First-principles data

[optB88-vdW] AlCe3 [P63/mmc, No. 194]: lattice parameter a = 6.744 Å, cell length c = 5.256 Å; vs measured: a = 7.04, c = 5.451 Å (α, hexagonal)
[LAK] NaBO2 [R-3c, No. 167]: calculated smallest valence-to-conduction band separation at the same k-point = 4.92 eV
[PBE+D3] orthorhombic PdS2 [Pbca]: average volume per atom = 18.2 Å3/atom; vs measured: volume = 18.99 Å³/atom (diffraction)
[r²SCAN with spin-orbit coupling] chalcopyrite ZnGeAs2, structure relaxed at the r²SCAN level: calculated smallest valence-to-conduction band separation at the same k-point = 0.53 eV; vs measured: band gap = 1.15 eV (chalcopyrite, 300 K)
[PBE+D3] lawrencite (FeCl2) [R-3m] (remark: D3 may have made this false): ΔHf = -0.87 eV per atom; vs measured: formation enthalpy = -342 kJ/mol (trigonal)
[r²SCAN-L] SbF3 [Ama2, No. 40]: calculated bandgap energy = 4.81 eV; vs measured: optical gap = 4.3 eV (UV-vis-NIR absorption edge)
[HSE06+D3] zinc-blende GaN [F-43m]: highest Γ-point phonon frequency including LO-TO splitting = 767 1/cm, LO phonon frequency at Γ = 767 1/cm; vs measured: zone-centre LO phonon = 742 cm⁻¹ (zincblende)
[BLYP] MnNi [P4/mmm]: average volume per atom = 12.2 Å3/atom; vs measured: volume = 11.89 Å³/atom (diffraction)
[r²SCAN+rVV10] dolomite CaMgC2O6: effective isotropic shear modulus μ = 48.8 GPa, Young's modulus of a randomly oriented polycrystal = 127 GPa, ν (polycrystalline) = 0.296, elastic stiffness c11 = 220 GPa, elastic stiffness c12 = 75.1 GPa, elastic stiffness c13 = 66.1 GPa; vs measured: shear modulus = 45 GPa (dolomite, isotropic polycrystalline average), Young's modulus = 116.6 GPa (dolomite), Poisson's ratio = 0.292 (trigonal, 298 K, Hill average from measured single-crystal stiffnesses, ultrasonic pulse), C11 = 205 GPa (dolomite), C12 = 71 GPa (dolomite), C13 = 57.4 GPa (dolomite, 298 K)
[optB86b-vdW] InLi [Fd-3m, No. 227]: ΔHf = -0.28 eV per atom
[PBE] rutile MgF2: average volume per atom = 11.4 Å3/atom; vs measured: volume = 10.73 Å³/atom (diffraction)
[rVV10] Zn2CaN2 [P-3m1, No. 164]: lattice parameter a = 3.486 Å, cell length c = 6.071 Å; vs measured: a = 3.464, c = 6.01 Å (powder X-ray diffraction)
[MS2] Pd2TiIn [Fm-3m]: magnetic moment = 0.00 Bohr magnetons per atom
[revPBE] TiCoO3 [R-3, No. 148]: highest Γ-point phonon frequency including LO-TO splitting = 663 1/cm
[PET-OMat (a learned potential that was trained on PBE), at its own relaxed structure and not DFT's] rhombohedral B4C: average volume per atom = 7.4 Å3/atom
[PBE0] EuLiPSe4 [Ama2, No. 40]: ΔHf = -1.04 eV per atom